First-principles data

With r2SCAN, we obtain for YNi2 [Fd-3m] a compression modulus of 129 GPa.
Calculations on Cr$_{2}$N [Pnnm, orthorhombic] with PBE yield a compression modulus of 216 GPa. In the lab, Cr2N (P-31m) shows a bulk modulus of 275 GPa (powder, synchrotron X-ray diffraction in a diamond anvil cell).
Calculations on RbNbN$_{2}$ [R-3m, rhombohedral] with PBE yield a compression modulus of 122 GPa.
With r2SCAN, we obtain for CsNaS [P6$_{3}$/mmc, hexagonal] a compression modulus of 21 GPa.